{"formula": "PtSnTe", "sg": "Pca21", "xc": "HSE06 with spin-orbit coupling", "calculated band-gap energy [eV]": 0.17}
{"formula": "Ba4PtO6", "sg": "R-3c", "xc": "HSE06", "calculated band-gap energy [eV]": 3.39}
{"formula": "strontium metaborate", "sg": "Pbcn", "xc": "an optimally tuned hybrid with spin-orbit coupling", "calculated band-gap energy [eV]": 8.78}
{"formula": "Na2MgSi2O6", "sg": "Fdd2", "xc": "HSE06", "calculated band-gap energy [eV]": 6.20}
{"formula": "CaAg6Si2", "sg": "P4/mmm", "xc": "r²SCAN", "calculated band-gap energy [eV]": 0.00}
{"formula": "Cd7ZnTe8", "sg": "F-43m", "xc": "HSE06", "calculated band-gap energy [eV]": 1.61}
{"formula": "Cd4ZnS5", "sg": "R3m", "xc": "G0W0 with spin-orbit coupling", "calculated band-gap energy [eV]": 2.43}
{"formula": "SrRhSb", "sg": "Pnma", "xc": "r²SCAN", "calculated band-gap energy [eV]": 0.00}
{"formula": "calcium magnesium orthosilicate olivine", "xc": "GW (G0W0@r²SCAN)", "calculated band-gap energy [eV]": 8.02}
{"formula": "K3InP2", "sg": "Ibam", "xc": "DD-r²SCANH with spin-orbit coupling", "calculated band-gap energy [eV]": 2.00}
{"formula": "Y3Pd2In3", "sg": "Cmcm", "xc": "r²SCAN", "calculated band-gap energy [eV]": 0.00}
{"formula": "K2SnSe3", "sg": "P21/c", "xc": "HSE06", "calculated band-gap energy [eV]": 2.58}
{"formula": "YGaGe", "sg": "P63/mmc", "xc": "r²SCAN", "calculated band-gap energy [eV]": 0.00}
{"formula": "Al8Ge", "sg": "I4/mmm", "xc": "revTPSS", "calculated band-gap energy [eV]": 0.00}
{"formula": "Sc16OsW15N48", "sg": "P1", "xc": "HSE06", "calculated band-gap energy [eV]": 1.18}
{"formula": "Ag2AlBS4", "sg": "I-4", "xc": "an optimally tuned hybrid with spin-orbit coupling", "calculated band-gap energy [eV]": 3.69}
{"formula": "Zr5Se2S4", "sg": "C2/m", "xc": "r²SCAN", "calculated band-gap energy [eV]": 0.00}
{"formula": "MnGa2F6", "sg": "C2/c", "xc": "HSE06", "calculated band-gap energy [eV]": 5.31}
{"formula": "Ba5Ta4O15", "sg": "P-3m1", "xc": "DD-RSH-CAM with spin-orbit coupling", "calculated band-gap energy [eV]": 5.50, "experimental value": "band gap 3.98 eV (powder, UV-vis diffuse reflectance)"}
{"formula": "ZnIn2Se4", "sg": "I-4", "xc": "G0W0 with spin-orbit coupling", "calculated band-gap energy [eV]": 2.09, "experimental value": "band gap 1.82 eV (defect chalcopyrite, photoelectric)"}
{"formula": "In3AlO6", "sg": "R-3", "xc": "DD-r²SCANH with spin-orbit coupling", "calculated band-gap energy [eV]": 4.45}
{"formula": "NaSrSnNbO6", "sg": "F-43m", "xc": "G0W0 with spin-orbit coupling", "calculated band-gap energy [eV]": 5.48}
{"formula": "LiAg3Pt2O6", "sg": "C2/m", "xc": "HSE06", "calculated band-gap energy [eV]": 2.28}
{"formula": "Cu2GaAlSe4", "sg": "I-4", "xc": "r²SCAN+rVV10", "calculated band-gap energy [eV]": 1.01, "experimental value": "CuAl0.5Ga0.5Se2 (alloy): band gap 2.21 eV (single crystal, 10 K, from A exciton series, wavelength-modulated reflectivity)"}